Calculated properties

tetragonal tristrontium aluminate (space group I4/mmm, tetragonal) was studied in r2SCAN, where its volume equals 13 Å³/atom.
orthorhombic PbSnS$_2$ (lead tin sulfide) (space group Pmc2$_1$, orthorhombic) was studied in rev-vdW-DF2, where its volume equals 26 Å³/atom.
tetragonal Na$_2$SnSb$_2$ (sodium tin antimonide) (space group I-42d, tetragonal) was studied in r²SCAN+rVV10, where its volume equals 32 Å³/atom.
monoclinic BaSb$_2$ (barium antimonide) (space group P2$_1$/m, monoclinic) was studied in r²SCAN+rVV10, where its volume equals 35 Å³/atom.
Within r2SCAN, tetragonal CuInSi$_2$As$_4$ (space group I-42m, tetragonal) is found to have a volume of 22 Å³/atom.
Experimentally, ZrO2 (P21/c) has a volume of 11.73 Å³/atom (298 K, diffraction). baddeleyite (zirconia) was studied in r²SCAN+rVV10, where its volume equals 12 Å³/atom.
HgAu2SiTe4 (space group I-42m) was studied in r²SCAN+rVV10, where its volume equals 30 Å³/atom.
In the lab, CdI2 (P3m1) shows a volume of 35.45 Å³/atom (diffraction). tetragonal cadmium iodide (space group P4$_2$/nmc, tetragonal) was studied in r²SCAN+rVV10, where its volume equals 41 Å³/atom.
hexagonal BaSrH$_3$ (barium strontium hydride) (space group P-6m2, hexagonal) was studied in r2SCAN, where its volume equals 19 Å³/atom.
orthorhombic strontium hydroxide (space group Pnma, orthorhombic) was studied in optB86b-vdW, where its volume equals 12 Å³/atom.
Within r²SCAN+rVV10, monoclinic La$_2$SiBr$_2$ (space group P2$_1$/m, monoclinic) is found to have a volume of 29 Å³/atom.
Experiment gives Ca2RuO4 (Pbca) a volume of 12.69 Å³/atom (diffraction). Ca2RuO4 (space group Cmce) was studied in r2SCAN, where its volume equals 12 Å³/atom.
In the lab, Tl3PS4 (Pnma) shows a volume of 26.53 Å³/atom (diffraction). cubic thallium tetrathiophosphate (space group I-43m, cubic) was studied in HSE06, where its volume equals 29 Å³/atom.
orthorhombic FeSiSe (space group Pmn2$_1$, orthorhombic) was studied in r2SCAN, where its volume equals 15 Å³/atom.
Within r2SCAN, BaCaZr2O6 (space group Pmn21) is found to have a volume of 14 Å³/atom.
Experimentally, SiCl2 (C2/c) has a volume of 30.35 Å³/atom (293 K, diffraction). orthorhombic silicon dichloride (space group Pnma, orthorhombic) was studied in r²SCAN+rVV10, where its volume equals 27 Å³/atom.